## Co2Mg11 (I-43m)
DFT-PBE results
calculated band gap Eg: 0.00 eV

## cubic perovskite TiPbO₃, input space group Pmmm, No. 47
DFT-PBEsol results
frequency of the lowest Γ-point optical mode (negative values denote imaginary frequencies): -147.9 cm⁻¹
mean electronic dielectric constant ε∞: 8.637
orientationally averaged refractive index in the long-wavelength limit: 2.939
refractive index difference ne − no: 0.000
observed: TiPbO3 (P4mm): electronic permittivity 7 (300 K); TiPbO3 (tetragonal, P4mm): refractive index 2.75 (at 589 nm)

## PtZrS₄ (P2/m, monoclinic), biaxial ε∥ = -1.5%, (100) plane
GW (G0W0@PBE) results
remark: doubtful: the step to a band edge, which was taken from another method's bands, may not hold here
calculated minimum direct band gap: 1.283 eV

## Sn₂PbBaO₆ (Amm2, orthorhombic)
DFT-PBEsol results
remark: doubtful
harmonic average of the effective mass of holes over crystal directions: 1.406 m_0

## CuNi (P6̄m2, hexagonal)
rSCAN results
remark: doubtful
magnetization M: 0.16 μB per atom

## Mo₃NbS₄Se₄ (P3m1, trigonal)
DFT-PBE results
density of states N(E) averaged over approximately EF ± 0.4 eV: 0.208 states/eV per atom

## SnZn₂SiO₆ (R3, rhombohedral), biaxial ε∥ = +1%, (0001) plane
MACE-MPA-0+D3(BJ) (machine-learned potential) results
volume: 10.5 A^3/atom

## BiCu2InO4 (P2/m)
DFT-PBE results
volume: 15.9 A^3/atom

## AlAuZnO₄ (R3m, rhombohedral), pressurized to 16 GPa
PET-OMat-S (machine-learned potential) results
volume: 10.8 A^3/atom

## Mn₂SbPb (P6̄m2, hexagonal)
PET-OMat-S (machine-learned potential) results
volume: 21.6 A^3/atom

## HfTaC2 (R-3m), -1.5% biaxial strain in the (0001) plane
DFT-PBE results
volume: 11.6 A^3/atom

## CdCo₃N (Pm3̄m, cubic)
revPBE results
volume: 11.6 A^3/atom
observed: volume 11.34 Å³/atom (diffraction)